First-principles data

Calculations on KNaAu2Te2 (P-3m1) with DFT-PBEsol yield a calculated bandgap energy of 0.0 eV.
With HSE12, we obtain for VMoSi2Ge2 (No. 8) a calculated bandgap energy of 0.0 eV.
In experiments on unstrained LaNbO4 (monoclinic fergusonite, C2/c), the band gap is 4.35 eV (powder, UV-vis diffuse reflectance). Calculations on fergusonite LaNbO4 (C2/c) (+1.6% uniaxial strain along [001], other dimensions held) with DFT-HSE06 yield a calculated bandgap energy of 5.4 eV.
Calculations on LuO2 (No. 71) with DFT-HSE06 yield a calculated bandgap energy of 5.1 eV.
Calculations on Ca5Se4Te (Immm) with evGW@r2SCAN yield a calculated bandgap energy of 3.7 eV.
Calculations on K2PbSe2O8 (No. 166) (-1.6% biaxial strain in the (11-20) plane) with DFT-PBEsol yield a calculated bandgap energy of 3.5 eV.
With DFT-PBEsol, we obtain for Cd3Zn3Se5Te (P3m1) a calculated bandgap energy of 0.4 eV.
With DFT-r2SCAN, we obtain for MgY2Cu (No. 123) (on the lattice of MgY2Ag) a calculated bandgap energy of 0.0 eV.
Calculations on Ca3As2P (P-62m) (+1.5% uniaxial strain along [0001], other dimensions held) with EV93 (remark: doubtful: the gap is so narrow that the bands may be crossed or inverted) yield a calculated bandgap energy of 0.1 eV.
With DFT-HSE06, we obtain for HfZrN2O (No. 107) (+1.5% uniaxial strain along [110], other dimensions held) a calculated bandgap energy of 2.5 eV.
With CAM-B3LYP, we obtain for CdHgZn5Te7 (R3m) a calculated bandgap energy of 3.6 eV.
Calculations on LaScInN3 (No. 10) with HISS yield a calculated bandgap energy of 1.8 eV.